compound; symmetry; system; functional; remark; result; expt.
SiSn; #216; under uniaxial strain of -1% in the [111] direction; rSCAN; -; conduction-band effective mass 0.14 m0; -
Ca3NiO9Ru2; #63; -; r²SCAN; -; magnetic moment 0.00 Bohr magnetons per atom; -
rock-salt GeSe; Fm-3m; -; PBEsol; -; "Hill-averaged shear modulus GH 49.55 GPa; modulus of elasticity (Hill average) 119.1 GPa; C11 187.9 GPa; C12 5.91 GPa; C44 32.19 GPa; isotropic Poisson ratio (VRH) 0.202"; -
Si2GeO6; C222; -2% uniaxial strain along [100]; PET-OMat-S (machine-learned potential); -; volume 14.8 Å^3/atom; -
InN2Sc; #166; +3.6% equibiaxial strain in (0001); PBEsol; -; "a 3.369 Å; c lattice constant 15.25 Å; density ρ 6.240 g/cc; avg. NN distance rNN 2.305 Å; min. Sc–1NN distance 2.286 Å; longest Sc–X distance (X = first-shell neighbor) 2.286 Å"; -
GePt2Si; #26; +3% biaxial (001) strain at constant perpendicular cell length; r²SCAN; -; "near-Fermi-level density of states (DOS, window half-width ≈ 0.2 eV) 0.257 states/eV per atom; strain energy 29.88 meV/atom; ⟨σ∥⟩ (tension positive) 9.318 GPa"; -
R8 silicon; #148; -; PET-OMat-S (machine-learned potential); -; volume 18.2 Å^3/atom; Si (Fd-3m): volume 20.02 Å³/atom (300 K, diffraction)
NiSn; #62; -; MACE-MPA-0 (machine-learned potential); -; volume 17.0 Å^3/atom; NiSn (P63/mmc): volume 18.18 Å³/atom (diffraction)
Li2Sr; #227; -; vdW-DF-cx; without LO-TO splitting; top zone-centre optical mode 277 1/cm; -
Ni2SiTa3; #227; external pressure of 2.5 GPa; PBEsol; -; volume 14.0 Å^3/atom; -
C2Mo2NbTa; #156; ordered P3m1 structure with 30% unlike-atom pairs; LDA; -; "density ρ 10.59 g/cc; avg. NN distance rNN 2.124 Å; a 3.065 Å; c lattice constant 18.87 Å"; -
copper indium oxide; #99; -; PBE; -; formation energy per atom -0.69 eV per atom; -
barium chloride; #62; -1.2% equibiaxial strain in (001); HSE06@PBE; -; calculated energy gap 6.23 eV; -
Mn3Co3Pt2; P4mm; -2% biaxial strain in the (001) plane; PBEsol; not the ground state; "near-Fermi-level density of states (DOS, window half-width ≈ 0.2 eV) 1.117 states/eV per atom; spin polarization near the Fermi level -22.20 %; maximum atom-resolved spin moment 3.285 μB"; -
tin carbide; #186; +3% uniaxial deformation along [1-100], cell otherwise fixed; PBEsol; -; conduction-band effective mass 0.07 m0; -
Ga2N5Y3; #12; -; PET-MAD-S 1.6 (machine-learned potential); -; volume 13.1 Å^3/atom; -